1. Ca$_3$S$_4$Sr (space group No. 123), +0.75% axial strain in the [110] direction: vdW-DF2 calculated smallest valence-to-conduction band gap at the same k-point 2.575 eV
2. Br$_2$Cl$_4$PdSe$_2$ (space group No. 2), under an applied pressure of 4 GPa: HISS+SOC calculated smallest valence-to-conduction band gap at the same k-point 3.292 eV
3. AgK$_5$O$_2$Po (space group No. 123): DD-RSH-CAM calculated smallest valence-to-conduction band gap at the same k-point 3.420 eV
4. AlF$_9$Sc$_2$ (space group No. 164), (0001) biaxial strain, ε = -2.4%: AK13 calculated smallest valence-to-conduction band gap at the same k-point 7.049 eV
5. wurtzite cadmium telluride: TASK calculated smallest valence-to-conduction band gap at the same k-point 1.956 eV; vs measured: CdTe (P63mc): band gap = 1.47 eV (film, UV-Vis absorption)
6. Na$_2$HfF$_6$ (sodium hexafluorohafnate) (space group No. 162): SCAN0 calculated smallest valence-to-conduction band gap at the same k-point 10.93 eV
7. Ag$_2$GaInO$_4$ (space group No. 51): HSE calculated smallest valence-to-conduction band gap at the same k-point 1.802 eV
8. Cd$_2$K$_2$Li$_2$SSe$_3$ (space group No. 5), at the lattice parameters of Rb$_2$Li$_2$Cd$_2$Se$_3$S: GGA-PBEsol calculated smallest valence-to-conduction band gap at the same k-point 1.478 eV
9. ceria (CeO$_2$), +0.75% axial strain in the [001] direction: M05 calculated smallest valence-to-conduction band gap at the same k-point 4.524 eV; vs measured: unstrained CeO2 (cubic fluorite, Fm-3m): smallest direct gap = 3.27 eV (powder, UV-vis absorption)
10. Mg7S2Se3Te2 (space group R3m), +2% biaxial strain in the (0001) plane, other dimensions held: vdW-DF3-opt2 calculated smallest valence-to-conduction band gap at the same k-point 1.348 eV
11. LiPSr (space group No. 187): r²SCAN calculated smallest valence-to-conduction band gap at the same k-point 1.511 eV
12. half-Heusler NiSbY, (001) biaxial strain, ε = -2.4%: PBEsol+SOC calculated smallest valence-to-conduction band gap at the same k-point 1.167 eV
13. HfTi2SiO8 (space group Imm2), on the lattice of HfTi2GeO8: mBJ calculated smallest valence-to-conduction band gap at the same k-point 3.014 eV
14. AuF$_2$Na (space group No. 194): vdW-DF calculated smallest valence-to-conduction band gap at the same k-point 0.616 eV
15. Mg$_5$O$_2$Te$_3$ (space group No. 119): HSE calculated smallest valence-to-conduction band gap at the same k-point 2.257 eV, hole conductivity effective mass (directional harmonic mean) 0.518 m₀, G$_H$ 14.60 GPa, modulus of elasticity (Hill average) 40.48 GPa, C$_{11}$ 96.40 GPa, C$_{12}$ 46.55 GPa
16. Au$_2$GeS$_3$ (space group No. 9): HSE calculated smallest valence-to-conduction band gap at the same k-point 1.716 eV, hole conductivity effective mass (directional harmonic mean) 0.572 m₀